DFT results

Q: What does revPBE+D3 give for Sn2Ta2O7 (Fd-3m)?
A: The cell parameter a is 10.664 Å.
In the lab, it shows a = 10.47 Å (diffraction).

Q: What does vdW-DF2 give for VAlTe<sub>2</sub>O<sub>8</sub> (No. 14)?
A: The cell parameter a is 8.281 Å, the b-axis lattice constant is 4.914 Å, the c-axis length is 18.107 Å and the angle between the a and c axes is 112.92 deg.
As measured, it has a = 7.935 Å (298 K, X-ray diffraction, on the paper's own axes).

Q: What does HSE06 give for HoCoO3 (Pnma)?
A: The cell parameter a is 5.374 Å, the b-axis lattice constant is 7.315 Å and the c-axis length is 5.101 Å.
In experiments on HoCoO3 (Pnma), a = 5.416, b = 7.375, c = 5.144 Å (diffraction, on the paper's own axes).

Q: What does rev-vdW-DF2 give for LuPrSe<sub>3</sub> (No. 63)?
A: The cell parameter a is 4.025 Å, the b-axis lattice constant is 13.028 Å and the c-axis length is 9.940 Å.
Experimentally, it has a = 4.005, b = 12.996, c = 9.865 Å (193 K, diffraction, on the paper's own axes).